{"compound": "Hf2VSi2Ge", "space_group": "Cmmm", "method": "GGA-PBEsol", "atomic volume [Å3/atom]": 15.9}
{"compound": "Cr3Fe3Ir2N2", "space_group": "Fmmm", "method": "rev-vdW-DF2", "remark": "doubtful: it includes the strain energy of another functional's geometry", "E_mix (ref. Cr3IrN and Fe3IrN, both Pm-3m) [meV per atom]": 33.27}
{"compound": "LaAu2Si2", "space_group": "I4/mmm", "method": "GGA-PBEsol", "atomic volume [Å3/atom]": 19.1, "experiment": "volume 19.15 Å³/atom (diffraction)"}
{"compound": "InGaSeTe", "space_group": "P1", "method": "r2SCAN+D3(BJ)", "atomic volume [Å3/atom]": 29.4}